Calculated properties

Task: estimate the MS2 result for ZrZnGa2 in P4/mmm.
Answer: average volume per atom 16.3 Å³/atom

Q: What does DFT-HSE06 give for Ti2NbSi2 in P4/mbm?
A: The average volume per atom is 15.2 Å³/atom.

Task: estimate the DFT-r2SCAN result for SrHgC2O6 in R-3.
Answer: average volume per atom 13.4 Å³/atom

Task: estimate the MACE-MPA-0 (machine-learned potential) result for Rb3CuI2 in Immm (+1% biaxial strain in the (001) plane).
Answer: average volume per atom 49.3 Å³/atom

Task: estimate the r2SCAN+rVV10 result for SrGa2S2Se2 in Cccm.
Answer: average volume per atom 25.0 Å³/atom

Q: What does AFQMC give for beryllium telluride in F-43m?
A: The average volume per atom is 22.3 Å³/atom.

Q: What does MACE-MPA-0 (machine-learned potential) give for Sr2CuSn3 in Cm?
A: The average volume per atom is 28.0 Å³/atom.

Task: estimate the PET-OMat-S (machine-learned potential) result for Pb3SnSe3Te in R3m (-2% biaxial strain in the (0001) plane).
Answer: average volume per atom 30.3 Å³/atom

Task: estimate the HISS result for AlAg2 in I4/mmm.
Answer: average volume per atom 16.5 Å³/atom

Task: estimate the DFT-HSE06 result for IrRuCu2Al4 in P3m1.
Answer: average volume per atom 14.5 Å³/atom

Q: What does SG4 give for SrCaLa2Cu in P4/mmm?
A: The average volume per atom is 37.2 Å³/atom.

Q: What does DFT-HSE06 give for NbRh in P2/m?
A: The average volume per atom is 15.5 Å³/atom.
When NbRh (P4/mmm) is measured, the volume is 15.38 Å³/atom (diffraction).

Q: What does DFT-HSE06 give for Pb3ZnSn2Te6 in Amm2?
A: The average volume per atom is 32.6 Å³/atom.

Q: What does HSE12s+SOC give for PtSi4C4Sn in P3m1 (+1.5% biaxial strain in the (11-20) plane)?
A: The average volume per atom is 12.8 Å³/atom.

Q: What does DFT-r2SCAN give for V5Ru in Cmmm?
A: The average volume per atom is 13.2 Å³/atom.

Task: estimate the r2SCAN+SOC result for SbAlB2P4 in Pm.
Answer: average volume per atom 16.7 Å³/atom

Q: What does DFT-r2SCAN give for B7N4P3 in I-4m2 (at 1.5 GPa)?
A: The average volume per atom is 8.1 Å³/atom.

Task: estimate the PET-OMat-S+D3(BJ) (machine-learned potential) result for InSbS in C2/m.
Answer: average volume per atom 28.1 Å³/atom

Q: What does BEEF-vdW give for NaCl-type tin selenide (+1.2% uniaxial strain along [110])?
A: The average volume per atom is 28.9 Å³/atom.
As measured, unstrained SnSe (Fm-3m) has a volume of 27.27 Å³/atom (diffraction).

Q: What does r2SCAN+SOC give for BeZn4Se3Te2 in Imm2 (-1% uniaxial strain along [010])?
A: The average volume per atom is 23.7 Å³/atom.

Task: estimate the DFT-PBEsol result for Lu2TaNbSe8 in P2.
Answer: average volume per atom 23.5 Å³/atom

Q: What does DFT-r2SCAN give for Ti3MoIr2 in Cmmm (-0.5% biaxial strain in the (001) plane)?
A: The average volume per atom is 14.9 Å³/atom.

Q: What does PET-MAD-S 1.6+D3(BJ) (machine-learned potential) give for Bi2STeCl2 in P3m1?
A: The average volume per atom is 30.3 Å³/atom.

Task: estimate the DFT-r2SCAN result for Hf2N2S in P-3m1 (+0.75% uniaxial strain along [0001]).
Answer: average volume per atom 14.2 Å³/atom